Computed values

MgZn₅Se₆ (P3m1) | MACE-MPA-0 (machine-learned potential) | K_0 55 GPa
PdNiSn (P4/nmm) | DFT (r2SCAN) | density ρ 9.885 g/cm^3 | average nearest-neighbour interatomic distance 2.579 Å | cell parameter a 3.818 Å | c-axis lattice parameter 6.541 Å | average Sn-site bond length (9 nearest neighbors) 2.647 Å
CaCoNiPb₂ (P4₂/mmc) | MACE-MPA-0 (machine-learned potential) | min. optical phonon freq. at Γ (imag. as negative) -38.61 cm⁻¹
ScGa₃Al₃N₇ (Cm) | DFT (r2SCAN) | cell parameter a 10.55 Å | b lattice parameter 3.177 Å | c-axis lattice parameter 9.556 Å | density ρ 4.512 g/cm^3 | average nearest-neighbour interatomic distance 1.916 Å | ∠(a, c) of the conventional cell 95.47 deg
C6H6ClN (P21/m) | r²SCAN+D4 (remark: doubtful: it includes the strain energy of another functional's geometry) | formation enthalpy -0.11 eV per atom
YPd₂Sb (Fm-3m) | DFT (r2SCAN) | formation enthalpy -0.91 eV per atom
antiperovskite Ba₃SnO (Pm-3m), 4 GPa | DFT (r2SCAN) | atomic volume 30.1 Å3/atom; vs lab value: Ba3SnO (Pm-3m) at ambient pressure: volume = 32.34 Å³/atom (diffraction)
CuInCr₄Se₈ (F-43m), parallel (FM) spin order | hybrid DFT (HSE06) | net magnetization 0.86 μB per atom
Sc₄AsTeSeS (Imma), ordered, space group Imma, 50% unlike pairs | BEEF-vdW | atomic volume 21.3 Å3/atom
Li2YbGdF8 (I-4) | SevenNet-0 (machine-learned potential) | atomic volume 12.4 Å3/atom
CoNiP (P4/nmm), (100)-plane biaxial strain: +3% | SCAN (remark: doubtful: the average over energy may be far from the value at the Fermi level itself, and can even change the other way) | average DOS within approximately ±0.2 eV of the Fermi level 0.202 states/eV per atom
YNiCu (Pmma), +2% biaxial strain in the (100) plane | hybrid DFT (HSE06) | average DOS within approximately ±0.2 eV of the Fermi level 0.456 states/eV per atom | strain energy E_s 4.479 meV per atom | average in-plane stress (σ_xx + σ_yy)/2 (tensile > 0) 2.024 GPa
CrAl (P4/nmm) | hybrid DFT (HSE06) | Debye temperature (elastic) 698.2 K
BaCaGeS₄ (P2₁/m) | PET-OMat-S (machine-learned potential) | min. optical phonon freq. at Γ (imag. as negative) -66.03 cm⁻¹
Fe3GaAl2 (P4/mmm) | DFT (LDA) | atomic volume 11.2 Å3/atom
Nb₃Pb₂ (P4/mbm) | DFT (PBEsol) | formation enthalpy 0.45 eV per atom